Computed values

SOGGA predicts that Pd<sub>2</sub>HfMg [Fm-3m, no. 225] (remark: without LO-TO splitting) has a maximum zone-center phonon frequency (no LO-TO splitting) of 276 cm⁻¹.
PET-OMat-S (machine-learned potential) predicts that Mg<sub>5</sub>STe<sub>4</sub> [R3m, no. 160] has a mean atomic volume of 32.1 Å³ per atom.
AM05 gives Sc6NiPd2Zn3 [Cmmm] a density of states within about 0.4 eV of the Fermi energy of 0.738 states/eV per atom.
PBEsol gives SbAlPAs [Cc] (remark: without LO-TO splitting) a maximum zone-center phonon frequency (no LO-TO splitting) of 375 cm⁻¹.
MACE-MPA-0 (machine-learned potential) gives HfVInN [P-3m1] a Hill shear modulus of 59.78 GPa, an E<sub>Hill</sub> of 153.2 GPa, an elastic modulus C<sub>11</sub> of 196.6 GPa, an elastic modulus C<sub>12</sub> of 68.49 GPa, an elastic modulus C<sub>13</sub> of 77.63 GPa and an elastic modulus C<sub>33</sub> of 214.5 GPa.
MACE-MPA-0 (machine-learned potential) gives CsSeO<sub>4</sub> [P-1, no. 2] a mean atomic volume of 21.1 Å³ per atom.
MS-B86bl gives Y2CrN [R-3m] (+3% biaxial strain in the (0001) plane) a computed bandgap energy of 0.00 eV.
r2SCAN gives MnCr<sub>2</sub>Ta [F-43m, no. 216] (+2.4% biaxial strain in the (111) plane) (remark: without LO-TO splitting) a maximum zone-center phonon frequency (no LO-TO splitting) of 291 cm⁻¹.
LDA gives wurtzite BP [P63mc] a ΔE relative to the ZB phase of 9.98 meV per atom.
PET-OMat-S (machine-learned potential) gives PtNb<sub>4</sub> [Fmmm, no. 69] (on the lattice of Nb4Ni) a frequency of the lowest Γ-point optical mode (negative values denote imaginary frequencies) of 47.16 cm⁻¹.
r2SCAN predicts that SnGe<sub>3</sub>S<sub>4</sub> [Pm, no. 6] has a computed bandgap energy of 1.25 eV. In experiments on Ge0.75Sn0.25S (Pnma), the band gap is 1.4 eV (nanostructure, diffuse reflectance).
r2SCAN+SOC predicts that Pd<sub>8</sub>Pt<sub>2</sub>NbTa [C2/m, no. 12] has a formation enthalpy of -0.44 eV/atom.
PET-OMAD-S (machine-learned potential) predicts that TaHfMoP3 [R3] has a bulk modulus B of 185 GPa.
rev-vdW-DF2 predicts that WC-type zirconium monotelluride (+2.4% biaxial strain in the (10-10) plane) (remark: without LO-TO splitting) has a maximum zone-center phonon frequency (no LO-TO splitting) of 193 cm⁻¹.
r2SCAN gives Ir<sub>4</sub>YSc [F-43m, no. 216] an electrical resistivity at 300 K of 87.5 uOhm cm.
PBEsol gives rocksalt titanium nitride [Fm-3m, no. 225] (-1.2% biaxial strain in the (111) plane) an electrical resistivity at 300 K of 13.1 uOhm cm. Experiment gives unstrained TiN (Fm-3m) a resistivity of 25 μΩ cm (bulk).
PBEsol gives Ti2Sn2TeS3Se4 [P1] a bulk modulus B of 15 GPa.
MACE-MPA-0 (machine-learned potential) gives SnGe<sub>3</sub>O<sub>4</sub> [P1, no. 1] (remark: doubtful: it includes the strain energy of another functional's geometry) a formation enthalpy of -1.33 eV/atom.
DD-r2SCANH predicts that AlGaB<sub>2</sub>N<sub>4</sub> [R3m, no. 160] (at 20 GPa) has a computed bandgap energy of 4.62 eV.
DD-RSH-CAM predicts that C<sub>2</sub>Cl<sub>4</sub>S<sub>2</sub> [P2<sub>1</sub>/c, no. 14] (at 1.5 GPa) has a computed bandgap energy of 5.52 eV.
PBEsol predicts that MgP<sub>4</sub>O<sub>8</sub> [P-1, no. 2] has a frequency of the lowest Γ-point optical mode (negative values denote imaginary frequencies) of -412.9 cm⁻¹.
r2SCAN gives A15 RhNb<sub>3</sub> (-0.5% uniaxial strain along [110]) a mean atomic volume of 17.0 Å³ per atom. In the lab, unstrained RhNb3 (Pm-3n) shows a volume of 16.73 Å³/atom (diffraction).
LDA gives K2HfRuO6 [Fm-3m] a computed bandgap energy of 0.00 eV.
PBEsol predicts that OsThH<sub>6</sub> [R-3m, no. 166] (+2% biaxial strain in the (10-10) plane) (remark: without LO-TO splitting) has a maximum zone-center phonon frequency (no LO-TO splitting) of 2037 cm⁻¹.
PBEsol predicts that Y2In2AlN5 [R-3m] (+4.5% shear strain between [0001] and [11-20]) (remark: without LO-TO splitting) has a maximum zone-center phonon frequency (no LO-TO splitting) of 627 cm⁻¹.
PBEsol gives AlZnAu<sub>4</sub>Zr<sub>2</sub> [P-3m1, no. 164] (remark: without LO-TO splitting) a maximum zone-center phonon frequency (no LO-TO splitting) of 282 cm⁻¹.
HSE06 gives ZnRhV [P4/nmm, no. 129] (-2% biaxial strain in the (001) plane) a mean atomic volume of 13.3 Å³ per atom.
MVS predicts that Ni<sub>2</sub>MnMgC [P4/mmm, no. 123] (remark: not the ground state) has a density of states within about 0.2 eV of the Fermi energy of 0.798 states/eV per atom, a spin polarisation in the vicinity of the Fermi level of 20.89 % and a maximum local spin moment of 2.794 Bohr magnetons.
PBEsol predicts that AgBi<sub>4</sub>LaS<sub>8</sub> [R3m, no. 160] (remark: without LO-TO splitting) has a maximum zone-center phonon frequency (no LO-TO splitting) of 308 cm⁻¹.
PBEsol predicts that ZnMgO<sub>2</sub> [R3m, no. 160] (-0.5% biaxial strain in the (0001) plane) has a unit-cell edge length a of 3.212 Å, a cell parameter along the c axis of 31.61 Å, a theoretical density of 4.291 g/cc, a mean nearest-neighbour distance of 1.967 Å, a shortest Zn nearest-neighbour distance of 1.967 Å and a distance from zinc to the furthest atom in its first coordination sphere of 1.976 Å.
r2SCAN predicts that Ga<sub>5</sub>N<sub>2</sub>As<sub>2</sub>Sb [R3m, no. 160] has a computed bandgap energy of 0.00 eV.
PET-OMAD-S (machine-learned potential) gives zincblende gallium antimonide (at 2 GPa) a bulk modulus B of 57 GPa. Experimentally, GaSb (zincblende, F-43m) at ambient pressure has a bulk modulus of 57 GPa.